First-principles data

Zr4TiC2N3 (C2/m)
functional: DFT-r2SCAN
average volume per atom: 12.0 Å^3/atom

Ba8Ti4O15(O2) (P1)
functional: DFT-r2SCAN
average volume per atom: 17.3 Å^3/atom

ZrTa8Ni18 (I4/mmm)
functional: DFT-r2SCAN
average volume per atom: 13.0 Å^3/atom

In2Se3 (I41/amd)
functional: r2SCAN+rVV10
average volume per atom: 27.3 Å^3/atom
measured: In2Se3 (R-3m): volume 27.85 Å³/atom (diffraction)

Cs2MgGe (Cmcm)
functional: DFT-r2SCAN
average volume per atom: 42.8 Å^3/atom

Li2Bi4I (R-3m)
functional: r2SCAN+rVV10
average volume per atom: 30.6 Å^3/atom

KPb2BiSe2S2 (R-3m)
functional: r2SCAN+rVV10
average volume per atom: 28.3 Å^3/atom

Cu2GeS3 (Imm2)
functional: DFT-r2SCAN
average volume per atom: 18.3 Å^3/atom

Th3W4N12 (Im-3)
functional: DFT-r2SCAN
average volume per atom: 13.0 Å^3/atom

Y2Sc2SnSiO (C2/m)
functional: DFT-r2SCAN
average volume per atom: 20.8 Å^3/atom

Gd2GaHf3N3 (C2/m)
functional: DFT-r2SCAN
average volume per atom: 16.0 Å^3/atom

Zr5In4 (I4/mmm), treated as non-magnetic
functional: DFT-r2SCAN
average volume per atom: 22.7 Å^3/atom

Cu3AsTe4 (Pmn21)
functional: DFT-r2SCAN
average volume per atom: 26.4 Å^3/atom

Th3Pd20Ge6 (Fm-3m)
functional: DFT-PBEsol
average volume per atom: 16.5 Å^3/atom

Sc12Co2OsSnSi2 (Immm)
functional: DFT-r2SCAN
average volume per atom: 20.3 Å^3/atom

CsMgTeBr (P21/c)
functional: DFT-r2SCAN
average volume per atom: 38.8 Å^3/atom